Simulation summary

compound & space group & system & expt. & method & remark & result \\
\hline
Ta2O5 & Pmmn & -2% biaxial strain in the (001) plane & unstrained Ta2O5 (Amm2): band gap 4.0 eV (powder, diffuse reflectance) & GGA-PBEsol & - & calculated minimum direct band gap 3.186 eV \\
Sr$_3$Mg$_2$Cu$_2$As$_4$ (strontium magnesium copper arsenide) & No. 164 & - & - & HSE06 hybrid DFT & - & calculated minimum direct band gap 1.282 eV; harmonic average of the effective mass of holes over crystal directions 0.177 m_0 \\
SrLa$_2$Te$_2$F$_4$ & No. 139 & - & - & GGA-PBEsol & - & calculated minimum direct band gap 0.600 eV \\
ZnAl2Te4 & I-4 & - & - & r2SCAN meta-GGA & - & calculated minimum direct band gap 2.183 eV \\
BaZrS$_3$ (barium zirconium sulfide) & No. 65 & - & BaZrS3 (perovskite, Pnma): band gap 1.73 eV (direct, UV-Vis and photoluminescence) & M06 & - & calculated minimum direct band gap 2.279 eV \\
Cs2SbO3F & I4mm & - & - & GGA-PBEsol & doubtful: two programs disagree under PBEsol & calculated minimum direct band gap 1.337 eV \\
ZnO$_2$ (zinc oxide) & No. 205 & - & - & HSE06 hybrid DFT & - & calculated minimum direct band gap 4.533 eV \\
LiMgHgSb & F-43m & - & - & HSE06 hybrid DFT & - & calculated minimum direct band gap 0.465 eV \\